Simulation summary

Within PET-OMat-S (machine-learned potential), Sc3Co4Si4 (Immm, no. 71) is found to have a bulk modulus B of 146 GPa.

SrCaCuN (Cmcm, no. 63) was studied in SevenNet-l3i5 (machine-learned potential), where its bulk modulus B equals 42 GPa.

La2NiGaO6 (C2/m) (no spin) was studied in GAM, where its theoretical VBM–CBM gap equals 0.00 eV.

C4H4N8 (P2_1/c, no. 14) was studied in rVV10, where its wavenumber of the lowest-lying optical phonon at the Brillouin zone centre (negative if imaginary) equals 45.11 1/cm.

Within SCAN, TaIr3Al2 (P4/mmm, no. 123) is found to have a density of states within about 0.2 eV of the Fermi energy of 0.260 states/eV per atom.

Within PBEsol+DMFT, ordered Cd0.5Zn0.5CuO2 (Pmmm, no. 47) is found to have a theoretical VBM–CBM gap of 1.18 eV.

Within DFT (PBEsol), Heusler ZrCo2Sn (Fm-3m, no. 225) is found to have a ΔH_f of -0.44 eV per atom.

PbSnS3 (Pm-3m, no. 221) (under an applied pressure of 12 GPa) was studied in SevenNet-0 (machine-learned potential), where its average volume per atom equals 22.0 Å^3/atom.

Ti3TaTl2C2 (P3m1, no. 156) (under an applied pressure of 6 GPa) was studied in r2SCAN meta-GGA, where its dilatation ΔV/V equals -3.711 %.

Within DFT (PBEsol), ordered Cd0.5Zn0.5Te (P-4m2, no. 115) (ε = +3% along [110], all other strain components zero) is found to have a strong optical absorption onset E_onset at 10 μm⁻¹ of 2.095 eV, a reflectance at 589 nm of 33.94 %, a real refractive index (589 nm) of 3.725, an imaginary part of the refractive index at 589 nm of 0.479, a real refractive index (193 nm) of 1.157 and an imaginary part of the refractive index at 193 nm of 2.216.

Within MEAM (force field), B19 TiPt (Pmma, no. 51) ((100) in-plane biaxial strain of -1%) is found to have an average volume per atom of 15.6 Å^3/atom. In experiments on unstrained TiPt (Pm-3m), the volume is 16.26 Å³/atom (diffraction).

Within HSE06 hybrid DFT, BeAu2SiTe4 (I-42m, no. 121) (remark: doubtful: it includes the strain energy of another functional's geometry) is found to have a ΔH_f of -0.12 eV per atom.

Within r2SCAN meta-GGA, potassium hexafluoroaluminate (R-3, no. 148) is found to have a ΔH_f of -3.45 eV per atom. As measured, K3AlF6 (tetragonal, I41/a) has a formation enthalpy of -3326.3 kJ/mol (298 K).

Within optB88-vdW, In3Se2S (P3m1, no. 156) (under an applied pressure of 3 GPa) is found to have a theoretical VBM–CBM gap of 0.54 eV.

ordered SnTe0.25S1.75 (P3m1, no. 156) ((0001) in-plane biaxial strain of +1.5%) was studied in HSE06+D3(BJ), where its CBM effective mass equals 0.44 m_0.

Within DFT (PBEsol), silver aluminum telluride (I-42d, no. 122) ((100)-plane biaxial strain: +3%, cell clamped out of plane) is found to have a CBM effective mass of 0.09 m_0.